compound  space group  case  functional  remark  result  expt.
NaLiTe  Pnma, No. 62  -  DFT (LDA)  -  volume 23 Å^3/atom  volume = 25.07 Å³/atom (diffraction)
Co$_{2}$NiCu$_{3}$(11$\bar{2}$0) slab  P3m1, No. 156  6.2 Å thick  DFT-PBEsol  -  total magnetic moment per atom 0.7 μB per atom  -
B7N4P3  Imm2  C substituting for N (site 3 of 4), 25% C  hybrid DFT (HSE06)  -  theoretical gap between the highest occupied and lowest unoccupied levels 0.000 eV  -
KPb2C2O6F  P63/mmc  sheet, 1 layer  HSE06+D3  -  EA 1.6 eV  -
ordered Hf$_{0.8}$Ti$_{0.2}$C(100) slab  I4/m, No. 87  7.2 Å thick  rev-vdW-DF2  -  density of states within about 0.2 eV of the Fermi energy 0.117 states/eV per atom  -
WRh5  Amm2  (010) surface, 8.2 Å film  hybrid DFT (HSE06)  -  density of states within about 0.2 eV of the Fermi energy 0.780 states/eV per atom  -
Zn$_{2}$WMoN$_{4}$(11$\bar{2}$0) slab  P$\bar{6}$m2, No. 187  7.2 Å thick  r²SCAN+SOC  -  work function Φ 4.1 eV  -
InAl$_{3}$PAs$_{3}$  P3m1, No. 156  S incorporated on the P sublattice (S$_\text{P}$) (next to 3 Al and 1 In), 1 in every 6 substituted  DFT-PBEsol  doubtful  theoretical largest energy gap near the Fermi level 0.474 eV  -
TiTa$_{5}$W$_{6}$  C2/m, No. 12  neutral W vacancy (V$_\text{W}$) (next to 6 Ta and 2 Ti), 24-atom host supercell  DFT (r2SCAN)  -  average nearest-neighbor outward relaxation at the defect site -0.060 Å; largest host-atom relaxation distance 0.076 Å  -
TiMoC(11$\bar{2}$0) slab  R3m, No. 160  9.1 Å thick  r²SCAN+SOC  -  work function Φ 3.3 eV  -
PbB$_{4}$O$_{7}$  Pmn2$_{1}$, No. 31  In incorporated on the Pb sublattice (In$_\text{Pb}$), 1 in every 4 substituted  N12  doubtful  M$_{tot}$ per cell 0.333 Bohr magnetons; maximum local spin moment 0.138 Bohr magnetons  -
Cs2ScAgF6  Fm-3m  -  hybrid DFT (HSE06)  -  theoretical band gap 5.7 eV  -
La$_{4}$SnSb$_{2}$  I$\bar{4}$2d, No. 122  neutral antisite Sn on the Sb sublattice (Sn$_\text{Sb}$), 28-atom host supercell  optB88-vdW  -  density of states within about 0.4 eV of the Fermi energy 0.820 states/eV per atom  -
In$_{7}$N$_{3}$P$_{3}$As  Cm, No. 8  -  DFT (r2SCAN)  -  heat of formation -0.1 eV per atom  -
In$_{2}$SSe$_{2}$  C2/m, No. 12  2D sheet, 1L  r²SCAN+D3(BJ)  -  EA 4.5 eV  -
InGa$_{2}$Al$_{5}$N$_{8}$  C222, No. 21  -  DFT (r2SCAN)  -  median optical transition energy E$_{med}$ 8.460 eV  -
InGaN2  -  (100) film, about 8 Å thick ({11-20} on the underlying hexagonal axes), with Y for the outermost In  DFT (r2SCAN)  -  EA 2.6 eV  -
Sr2PdO4  Pbam  (010) surface, 4.9 Å film  DFT (r2SCAN)  -  theoretical band gap 0.9 eV  -
La$_{2}$Zn$_{2}$In(100) slab  P4/mbm, No. 127  14.4 Å thick  AM05  doubtful: it includes the strain energy of another functional's geometry  surface energy γ 1.2 J m⁻²  -
ordered In$_{0.25}$Al$_{0.75}$As(11$\bar{2}$0) slab  P3m1, No. 156  10.2 Å thick  hybrid DFT (HSE06)  -  theoretical E$_{g}$ (direct) 2.207 eV  -
FrPbF3  R3c  Bi substituting for Pb, 1 in 6  TASK  -  M$_{tot}$ per cell 1.008 Bohr magnetons; maximum local spin moment 0.444 Bohr magnetons  -
Sr$_{2}$Ca$_{6}$Ir  Fm$\bar{3}$m, No. 225  Pd incorporated on the Ir sublattice (Pd$_\text{Ir}$), 1 in every 4 substituted  DFT-PBEsol  -  density of states within about 0.4 eV of the Fermi energy 0.907 states/eV per atom  -
TaMo6  R-3  -  hybrid DFT (HSE06)  doubtful: it includes the strain energy of another functional's geometry  heat of formation -0.1 eV per atom  -
wakefieldite (YVO$_{4}$)  -  Cr incorporated on the vanadium sublattice (Cr$_\text{V}$), 1 in every 8 substituted  DFT (r2SCAN)  -  lattice parameter a 7.129 Å; lattice parameter c 6.279 Å; doped-site bond distance d$_{avg}$, averaged over the 4 nearest neighbours 1.694 Å; volume change per atom -0.090 %  -
SrInP  -  (100) slab, ~7 Å thick, indexed on the ordered crystal's axes, outermost Sr replaced by Ca  WC  doubtful  density of states within about 0.2 eV of the Fermi energy 0.365 states/eV per atom  -
Cd$_{2}$SnSiAs$_{4}$(100) slab  I$\bar{4}$, No. 82  12.0 Å thick  hybrid DFT (HSE06)  -  theoretical E$_{g}$ (direct) 1.273 eV  -
Cd$_{2}$Zn$_{4}$S$_{3}$Se$_{3}$  P3m1, No. 156  Sb incorporated on the S sublattice (Sb$_\text{S}$) (site 1 of 3), 1 in every 12 substituted  DFT (r2SCAN)  doubtful: the moment doesn't fit the electron count, so bands are partly filled on this k-mesh  theoretical largest energy gap near the Fermi level 0.863 eV; theoretical gap between the highest occupied and lowest unoccupied levels 0.000 eV  -
In$_{5}$GaTeSe$_{5}$  P3m1, No. 156  Cd incorporated on the Ga sublattice (Cd$_\text{Ga}$), 1 in every 4 substituted  HSE06+D3(BJ)  -  theoretical largest energy gap near the Fermi level 0.623 eV; theoretical gap between the highest occupied and lowest unoccupied levels 0.000 eV; M$_{tot}$ per cell 1 Bohr magnetons; maximum local spin moment 0.111 Bohr magnetons  -
Sn$_{3}$O$_{4}$  P2$_{1}$/c, No. 14  2D sheet, thickness of 2 layers  r²SCAN+D3(BJ)  -  E$_{vac}$ − E$_{VBM}$ 5.3 eV  -
PdNi2Zn3  P4/mmm  (110) surface, 3.9 Å film  DFT-PBEsol  -  surface energy γ 1.7 J m⁻²  -
TaSn$_{4}$S$_{6}$Se$_{4}$  P3m1, No. 156  Bi incorporated on the Sn sublattice (Bi$_\text{Sn}$) (site 2 of 4), 1 in every 12 substituted  r²SCAN-L  -  density of states within about 0.4 eV of the Fermi energy 0.227 states/eV per atom  -
Ac$_{2}$SiBr$_{2}$  -  neutral Br vacancy (V$_\text{Br}$) in a sheet, 35-atom host supercell  hybrid DFT (HSE06)  doubtful: the k-mesh, or the interpolation on it, may be too coarse  theoretical largest energy gap near the Fermi level 0.643 eV  -